Computed values

[mBEEF] palmierite-type strontium orthovanadate, Cu on the vanadium site, site fraction 1/4 (remark: doubtful: it includes the strain energy of another functional's geometry): energy of substitution = 11.42 eV
[PBEsol] PbFe2P4O14 [P-1] (remark: not the ground state): a-axis length = 4.823 Å, b lattice parameter = 7.142 Å, c-axis lattice parameter = 7.901 Å; vs lab value: a = 4.785, b = 7.097, c = 7.851 Å (single crystal, 298 K, single-crystal X-ray diffraction, on the paper's own axes)